rev-vdW-DF2 predicts that triclinic Al(OH)$_{2}$F (space group P-1) has a formation energy of -2.24 eV/atom.
PBEsol+DMFT at 600 K with a fixed double counting gives Fe2PtGa (space group P4/mmm) (double counting: fixed, kelvin: 600) a magnetic ions' share of the states at the poorer edge of the gap by DMFT, taken as 0 if there is no gap or a wide band sets it of 0.0 % and a mean lasting moment of the Fe atoms by DMFT of 2.3 μB.
r2SCAN meta-GGA gives monoclinic Na$_{11}$Mn$_{8}$(PO$_{4}$)P$_{8}$ (space group P2) a formation energy of -1.08 eV/atom.
r2SCAN+rVV10 predicts that hexagonal Y$_{2}$ScH$_{3}$Te$_{3}$ (space group P-62m) (gap: G0W0, wavelength: 480, thickness: 500) has a computed Kane energy of the transition across the least direct gap of 7.48 eV.
In experiments on AgInSe2 (I-42d), the volume is 27.00 Å³/atom (diffraction). r2SCAN+rVV10 predicts that tetragonal AgInSe$_{2}$ has a volume of 27.6 Å³/atom.
DFT (PBE) predicts that rhombohedral RbNdS$_{2}$ (space group R-3m) (remark: 4f moments left out) has a magnetic moment of 0.00 μB/atom.
a fit to the RPA's screening (on r2SCAN's bands) predicts that cubic Ba$_{2}$BiScO$_{6}$ (space group Fm-3m) has an inverse range of the screening of 1.41 Å⁻¹.
r2SCAN+rVV10 gives monoclinic YScH$_{2}$Br$_{4}$ (space group Pm) a density of 4.57 g/cm³, an energy above competing phases of 11 meV/atom and a cohesive energy of 4.03 eV/atom.